With BEEF-vdW, on RPBE's structures, we obtain for a (0001) slab of Ti4VSi3 (No. 162) (slab: large) an adsorption energy of H by BEEF-vdW of -1.29 eV, an adsorption energy of OH by BEEF-vdW of -2.38 eV and an adsorption energy of H less that of OH by BEEF-vdW of 1.09 eV.
Calculations on Ag16Cd8ZrSi7S32 (No. 8) with r2SCANh yield a computed band gap with spin-orbit coupling of 2.22 eV, a density of 4.54 g/cm³ and an energy above competing phases of 12 meV/atom.
Calculations on Nb2Mn3Co (No. 194) with r²SCAN yield a density of 8.10 g/cm³, an energy above competing phases of 40 meV/atom, a cohesive energy of 4.63 eV/atom and a states at Fermi level of 0.79 per eV per atom.
Calculations on Cu4MnSe4 (No. 121) (pH: 0) with a Pourbaix diagram (r2SCAN+rVV10, with tabulated energies of ions and oxides) yield a driving force to decompose in water at pH 0 and 0 V of 0.14 eV per atom, a share of its atoms other than O and H that dissolve or leave as gas at pH 0 and 0 V of 26 % and a volume of the solids with oxygen that it turns into at pH 0 and 0 V, over its own of 0.0.
Calculations on a (0 2 3) slab of Ti3S (No. 63) with r²SCAN yield a work function of 4.00 eV.
With r²SCAN, we obtain for a (0 1 0) slab of Na4CuTeO6 (No. 13) an ionization energy of 3.42 eV.
With r²SCAN, we obtain for a (0 1 0) slab of CuSn2Sb3 (No. 9) (remark: on (010), next to Sb and Sn) a barrier to splitting gaseous H2 in r2SCAN of 0.625 eV, a transition-state energy for splitting H2 in r2SCAN of 0.62 eV and an energy of H2's fragments side by side in r2SCAN of -0.33 eV.
With r2SCAN+rVV10, we obtain for ordered Mg0.5Cd0.25Zn0.25Se (No. 121) a volume of 25.6 Å³ per atom.
With r2SCAN+U, we obtain for a (1 1 2) slab of Ba3VO5 (No. 140) (remark: with the H2O split) an adsorption energy of H2O on a metal or metalloid ion of -2.36 eV and an adsorption energy of CO on a metal or metalloid ion less that of H2O of 1.65 eV.
Calculations on sigma-phase Nb2Pt with r²SCAN yield a density of 12.41 g/cm³, an energy above competing phases of 4 meV/atom, a cohesive energy of 6.72 eV/atom and a states at Fermi level of 0.93 per eV per atom.
Calculations on Ba4Nb2O9 (No. 176) with HSE06 yield a computed least direct gap of 5.22 eV, a density of 5.52 g/cm³ and an energy above competing phases of -23 meV/atom.
Calculations on FeAl2O4 (No. 141) with r²SCAN yield a largest atomic moment of 3.24 μB, a magnetisation of 0.00 T and a lead of parallel spins over the best other order of -25 meV per magnetic atom.